First-principles data

| crystal | symmetry | case | theory | remark | result | expt. |
|---|---|---|---|---|---|---|
| rhabdophane-type LaPO$_4$ | - | - | r2SCAN+rVV10 | - | density 4.01 g/cm³; energy above competing phases 63 meV/atom; cohesive energy 6.48 eV/atom | LaPO4 (monazite, P21/c): density 5.08 g/cm³ (calculated from cell) |
| CoCs$_3$Br$_5$ | I4/mcm | - | r2SCAN+U+rVV10 | the magnetic order is undecided | net magnetic moment 0.33 μB per atom | - |
| MnIr2Al4 | I41/amd | - | r²SCAN | - | volume 14.9 Å³ per atom | - |
| Rb$_2$O | I4$_1$/amd | - | r2SCAN+rVV10 | - | density 3.08 g/cm³; energy above competing phases 111 meV/atom; cohesive energy 2.52 eV/atom | Rb2O (Fm-3m): cohesive energy 2.58 eV per atom (heats of formation); Rb2O (cubic, Fm-3m): density 4 g/cm³ (298 K) |
| Y2CI2 | P-3m1 | - | HSE06 | - | calculated band gap 1.15 eV | - |
| SrI$_2$ | Fd$\bar{3}$m | - | r2SCAN+rVV10 | - | volume 47.1 Å³ per atom | SrI2 (Pbca): volume 41.18 Å³/atom (diffraction) |
| MgLiF$_3$ | R3c | - | the Bethe-Salpeter equation (on r2SCAN's bands) | - | binding energy of the lowest singlet exciton by the Bethe-Salpeter equation 1.829 eV; height of the first bright exciton above the lowest singlet 0.000 meV; total oscillator strength of the first bright exciton 4.82 per nm³; best-polarised oscillator strength of the first bright exciton 14.4 per nm³ | - |
| Fe2UO6 | C2/m, #12 | - | r²SCAN | - | volume 11.7 Å³ per atom | - |
| VTa$_2$C$_2$ | R$\bar{3}$m | - | PBE | - | density 12.09 g/cm³; energy above competing phases 67 meV/atom; cohesive energy 8.01 eV/atom; states at Fermi level 0.34 per eV per atom | - |
| Ruddlesden-Popper Sr3Fe2O6 | I4/mmm | - | HSE06 | - | density 5.16 g/cm³ | - |
| FeMgF$_6$ | P4$_2$nm | metal: Li, role: cathode | r2SCAN+U | - | mean voltage with Li down to 1.5 V 3.73 V; capacity for Li down to 1.5 V 552 mAh/g; change of volume with Li down to 1.5 V 10 % | - |
| MgIn5 | P-3m1 | - | r²SCAN | - | volume 25.0 Å³ per atom | - |